r2SCAN gives BaCrRuP2 (I-4m2) a V/N of 20.1 Å^3/atom.

r2SCAN gives PrEuCuS3 (Pnma) a V/N of 21.5 Å^3/atom.

r2SCAN predicts that NaLiTiS3 (P2_1/m) has a V/N of 18.4 Å^3/atom.

r2SCAN predicts that RbCu2(SO4)2(OH)·H2O (Cm) has a V/N of 11.1 Å^3/atom.

r2SCAN predicts that Ba6Si2Bi (Immm) has a V/N of 41.9 Å^3/atom.

r2SCAN gives Na3Li2ReO6 (C2/m) a V/N of 10.4 Å^3/atom.

r2SCAN predicts that LaScNi2Ga2 (P-3m1) has a V/N of 18.4 Å^3/atom.

r2SCAN gives ZrTiCSb (P-6m2) a V/N of 16.4 Å^3/atom.

r²SCAN+U predicts that Ba4YMn3O12 (R-3m) has a V/N of 13.9 Å^3/atom.

r2SCAN gives Li4RhH5 (I4/mmm) a V/N of 8.2 Å^3/atom. Experiment gives Li4RhH5 (Cmcm) a volume of 7.78 Å³/atom (diffraction).

r2SCAN predicts that SrCu2BS4 (I-42m) has a V/N of 17.5 Å^3/atom.

r2SCAN predicts that TlPuGeO5 (P-1) has a V/N of 15.3 Å^3/atom.

r2SCAN predicts that Pd5Al6 (Immm) has a V/N of 14.9 Å^3/atom.

r²SCAN+rVV10 predicts that Cs2TlI5 (I4mm) has a V/N of 50.2 Å^3/atom.

r2SCAN predicts that face-centered cubic Pa has a V/N of 25.1 Å^3/atom. As measured, Pa (I4/mmm) has a volume of 24.94 Å³/atom (diffraction).

r2SCAN gives La2Mg3Sn2 (C2/m) a V/N of 27.6 Å^3/atom.

r²SCAN+rVV10 predicts that Mn3PtTe8 (R-3m) has a V/N of 27.0 Å^3/atom.

r2SCAN predicts that Cs2AuBrF8 (Immm) has a V/N of 19.1 Å^3/atom.

r2SCAN gives BaAu6Ga2Ge2 (P-1) a V/N of 23.6 Å^3/atom.

r²SCAN+rVV10 predicts that Rb3SmCl6 (P21/c) has a V/N of 33.7 Å^3/atom.

r2SCAN gives La3CF5 (C2/c) a V/N of 17.2 Å^3/atom.

r2SCAN predicts that Nb2MnCo3 (P63/mmc) has a V/N of 13.2 Å^3/atom.

r2SCAN predicts that TlPd(SO4)2 (P-1) has a V/N of 14.1 Å^3/atom.

r²SCAN+rVV10 gives Rb3Au3Sb2 (R-3m) a V/N of 32.2 Å^3/atom. When it is measured, the volume is 32.49 Å³/atom (diffraction).

r2SCAN predicts that TiCu5 (F-43m) has a V/N of 12.5 Å^3/atom.

r2SCAN gives CsUTeO6 (Imma) a V/N of 17.4 Å^3/atom.

r2SCAN predicts that KZnBP2O8 (C2/c) has a V/N of 13.0 Å^3/atom. When KZnBP2O8 (C2/c) is measured, the volume is 13.04 Å³/atom (diffraction).

r2SCAN predicts that CaCoGe3 (I4mm) has a V/N of 17.8 Å^3/atom.

r2SCAN predicts that MgTi (Cmme) has a V/N of 19.4 Å^3/atom.

r2SCAN gives MnCr2GeSe6 (R3) a V/N of 20.9 Å^3/atom.

r²SCAN+U gives Ca3BiMn4O12 (Pm) a V/N of 10.8 Å^3/atom.

r²SCAN+U gives CuCrIrO6 (Cc) a V/N of 10.5 Å^3/atom.